DFT results

MS-B86bl gives the manganese nitride Mn<sub>3</sub>N<sub>2</sub> in R-3c a mean density of states in a window of roughly ±0.2 eV centred on E<sub>F</sub> of 0.871 states/eV per atom, a spin polarization around the Fermi energy of 37.50 % and a largest atomic spin magnetic moment of 2.804 μB. Measurements on Mn3N2 (I4/mmm) find an ordered moment of 3.4 μB (for Mn, 11 K, neutron powder diffraction).